{"formula": "KO4Cl", "sg": "P42/nmc", "xc": "DFT (PBEsol)", "mean atomic volume [Å³ per atom]": 16, "experiment": "KO4Cl (Pnma): volume = 14.80 Å³/atom (120 K, diffraction)"}
{"formula": "MgCeNi2P2", "sg": "P-3m1", "xc": "DFT (PBEsol)", "mean atomic volume [Å³ per atom]": 15}
{"formula": "NbTa2SiC4", "sg": "P3m1", "xc": "HSE06 hybrid DFT", "mean atomic volume [Å³ per atom]": 13}
{"formula": "Ag4AuSnSb2", "sg": "P-4m2", "xc": "r2SCAN meta-GGA", "mean atomic volume [Å³ per atom]": 21}
{"formula": "Ca4Ni4Si3Ge", "sg": "R3", "case": "+4.5% biaxial strain parallel to (0001)", "xc": "SevenNet-0 (machine-learned potential)", "mean atomic volume [Å³ per atom]": 20}
{"formula": "Rh2Al3In3", "sg": "Pmc21", "case": "P = 2 GPa", "xc": "DFT (PBEsol)", "mean atomic volume [Å³ per atom]": 18}
{"formula": "CoZnAl2", "sg": "Cmcm", "xc": "DFT (PBEsol)", "mean atomic volume [Å³ per atom]": 13}
{"formula": "Mg3TaO4", "sg": "Cmmm", "xc": "DFT (PBEsol)", "mean atomic volume [Å³ per atom]": 10}
{"formula": "MoW3", "sg": "Cmcm", "xc": "MACE-MPA-0 (machine-learned potential)", "mean atomic volume [Å³ per atom]": 16}
{"formula": "CaCoPt2Ga4", "sg": "R-3m", "xc": "SevenNet-0 (machine-learned potential)", "mean atomic volume [Å³ per atom]": 17}
{"formula": "Sc3Ga2Al3P8", "sg": "Cmm2", "case": "-1.6% biaxial strain parallel to (001)", "xc": "r2SCAN meta-GGA", "mean atomic volume [Å³ per atom]": 22}
{"formula": "LiAgCrO4", "sg": "I-4", "xc": "mBEEF", "mean atomic volume [Å³ per atom]": 15}
{"formula": "AuNi4", "sg": "Immm", "xc": "r2SCAN meta-GGA", "mean atomic volume [Å³ per atom]": 12}
{"formula": "AgBi2S3Cl", "sg": "P21/m", "case": "+1% biaxial strain parallel to (001)", "xc": "DFT (PBEsol)", "mean atomic volume [Å³ per atom]": 23, "experiment": "unstrained AgBi2S3Cl (P21/m): volume = 23.39 Å³/atom (diffraction)"}
{"formula": "Zr3NiO", "sg": "Cmcm", "case": "+0.75% biaxial strain in the (010) plane", "xc": "DFT (PBEsol)", "mean atomic volume [Å³ per atom]": 16}
{"formula": "titanium monosilicide (TiSi)", "sg": "P4/mmm", "xc": "HSE06 hybrid DFT", "mean atomic volume [Å³ per atom]": 14}
{"formula": "Cd4SeTeS2", "sg": "Amm2", "case": "+1.6% biaxial strain parallel to (100)", "xc": "r2SCAN meta-GGA", "mean atomic volume [Å³ per atom]": 29}
{"formula": "Zr2PtSi2", "sg": "Immm", "xc": "OFR2", "mean atomic volume [Å³ per atom]": 17}
{"formula": "Ag2CuIn4", "sg": "C2/m", "case": "P = 1 GPa", "xc": "DFT (PBEsol)", "mean atomic volume [Å³ per atom]": 20}
{"formula": "ilmenite-type zinc metatitanate", "sg": "R-3", "case": "+1% biaxial strain parallel to (0001)", "xc": "HSE06 hybrid DFT", "mean atomic volume [Å³ per atom]": 10}
{"formula": "In3BNAs3", "sg": "R3m", "xc": "DFT (PBEsol)", "mean atomic volume [Å³ per atom]": 23}
{"formula": "IrNi3Pt6Al2", "sg": "P3m1", "xc": "r2SCAN+rVV10", "mean atomic volume [Å³ per atom]": 14}
{"formula": "triclinic tetrathiafulvalene (C6H4S4)", "xc": "HSE06+D3(BJ)", "remark": "doubtful: the cell isn't fully relaxed", "mean atomic volume [Å³ per atom]": 14, "experiment": "volume = 14.46 Å³/atom (100 K, diffraction)"}
{"formula": "MgCdPbHgSe4", "sg": "I-4", "case": "P = 3 GPa", "xc": "DFT (PBEsol)", "mean atomic volume [Å³ per atom]": 28}